DFT results

Y₂GeI₂ (space group R3̄m, #166), temperature: 300 by derived from AMSET without the carriers' screening of phonons (r²SCAN's bands fitted to HSE06's, with spin-orbit coupling), and from the phonons' Boltzmann equation (r²SCAN+D4) → peak figure of merit with electrons at 900 K for the lattice scaled from 300 K 1.11
Tl₂AlGe₃SiBO₁₂ (space group I4̄, #82) by DFT (r2SCAN) → density 5.01 g/cm³, energy above competing phases 31 meV/atom, cohesive energy 5.35 eV/atom
zirconium tantalum niobium nitride (ZrTa₃NbN₆) (space group P6₃22, #182), (101̄2) surface by DFT (r2SCAN) → surface energy 2.17 J/m2
Hg₂W₃MoSe₆S₂ (space group P3̄m1, #164), temperature: 600, bands: hse06, doping: 19 by Boltzmann transport in two models of scattering (r²SCAN's bands fitted to HSE06's, with spin-orbit coupling) → two-signed Seebeck coefficient at 600 K 0.0 μV/K
tungsten trichloride (space group P6̄2m, #189) by HSE06+D3 → formation energy -0.85 eV/atom
B2P2H10 (space group P1) by the Bethe-Salpeter equation (on r²SCAN's bands) → binding energy of the lowest singlet exciton by the Bethe-Salpeter equation 1.308 eV, height of the first bright exciton above the lowest singlet 0.000 meV, separation of the lowest singlet from the first that isn't dark 0.000 meV, total oscillator strength of the first bright exciton 5.63 per nm³, best-polarised oscillator strength of the first bright exciton 16.9 per nm³, height of the lowest singlet exciton above the lowest triplet 554.4 meV
aluminium antimonide (space group Pa3̄, #205) by r²SCAN+rVV10 → density 4.62 g/cm³, energy above competing phases 118 meV/atom, cohesive energy 3.39 eV/atom; vs experiment: AlSb (ZnS type, F-43m): cohesive energy 160 kcal/mol (atomization enthalpy at 298 K, thermochemical cycle); AlSb (cubic, F-43m): density 4.26 g/cm³ (298 K)
In₅Sn₂Bi₅ intermetallic (space group C2/m, #12) by r²SCAN+rVV10 → shear modulus 6 GPa, Young's modulus 18 GPa
rhodium germanide (Rh₂Ge) (space group Fm3̄m, #225) by DFT (r2SCAN) → volume 15.5 Å³/atom; vs experiment: Rh2Ge (Pnma): volume 13.73 Å³/atom (diffraction)
LiTaIrAl intermetallic (space group F4̄3m, #216) by hybrid DFT (HSE06) → calculated least direct gap 2.06 eV, density 11.83 g/cm³, energy above competing phases -157 meV/atom
PbLa4SnS8 (space group I-4) by DFT (r2SCAN) → density 5.56 g/cm³, energy above competing phases 37 meV/atom, cohesive energy 5.17 eV/atom
LaBiTh2O4 (space group P4/nmm), temperature: 300 by DFT (r2SCAN) → lattice thermal conductivity along c at 300 K by the Boltzmann equation in r2SCAN 2.43 W/(m K)
molybdenum oxide (Mo₃O₈) (space group Cmmm, #65) by r²SCAN, with independent particles → film's extinction coefficient k at 365 nm 0.76, film's refractive index n at 365 nm 2.80
Zr2WO6 (space group P42/nmc) by r²SCAN+U → shear modulus 121 GPa, Young's modulus 306 GPa
Zn₂Sn₂As₃P (space group C2, #5), (111̄) surface by r²SCAN+rVV10 → surface energy 0.83 J/m2
K₁₀Zn₄Ge₄S₁₇ (space group I4̄m2, #119), temperature: 300 by Boltzmann equation in r²SCAN → mean lattice thermal conductivity in r2SCAN at 300 K 0.40 W/(m K), lattice thermal conductivity in its worst direction at 300 K by the Boltzmann equation in r2SCAN 0.39 W/(m K), ratio of the best direction's lattice thermal conductivity to the worst's at 300 K by the Boltzmann equation in r2SCAN 1.08, mean width of the phonons, as a share of their frequency, at 300 K by the Boltzmann equation in r2SCAN 6.61 %, share of the lattice thermal conductivity that is tunnelling between modes at 300 K by the Boltzmann equation in r2SCAN 69.33 %
magnesium beryllium telluride (MgBe₃Te₄) (space group I4̄2m, #121), carriers: holes by PBEsol, with HSE06's band energies → acoustic phonons' share of the holes' resistance, to the nearest 5% 5 %, holes' density-of-states mass on HSE06's bands 0.51 mₑ
ferberite (ferrous tungstate) (space group P2/c, #13), double counting: following, bands: pbesol, kelvin: 600, wavelength: 633 by PBEsol+DMFT at 600 K with no U on the anions → gap of the paramagnet in DMFT's optics 1.6 eV, reflectance at 633 nm by DMFT 21 %, absorption coefficient at 633 nm by DMFT 2.5 per μm, photon energy at which an insulator's absorption reaches 5 per μm by DMFT 2.4 eV, solar absorptance of a 200 nm film by DMFT 31 %
LaGaSb2 (space group C2221) by HSE06+D3 → density 7.22 g/cm³, energy above competing phases -31 meV/atom
protactinium iridium antimonide (Pa₃Ir₃Sb₄) (space group I4̄3d, #220) by DFT (r2SCAN) → bulk modulus 149 GPa
thulium tungsten boride (TmWB₄) (space group Pbam, #55) by hybrid DFT (HSE06) (remark: 4f levels left out) → calculated least direct gap 0.57 eV
Ni2AlSi3 (space group P-4m2), elements: Al and Si by DFT (r2SCAN) → energy of the cheapest swap of Al and Si -0.03 eV
GaGeO₃ (space group P3̄1m, #162) by hybrid DFT (HSE06) → calculated least direct gap 3.86 eV
BaSnGeSbAs (space group R3m, #160) by Boltzmann equation in r²SCAN → share of the lattice thermal conductivity that is tunnelling between modes at 300 K by the Boltzmann equation in r2SCAN 4.44 %, ratio of the best direction's lattice thermal conductivity to the worst's at 300 K by the Boltzmann equation in r2SCAN 2.19, lattice thermal conductivity in its worst direction at 300 K by the Boltzmann equation in r2SCAN 1.19 W/(m K), mean width of the phonons, as a share of their frequency, at 300 K by the Boltzmann equation in r2SCAN 1.75 %, mean lattice thermal conductivity at 300 K by the Boltzmann equation in r2SCAN 2.13 W/(m K)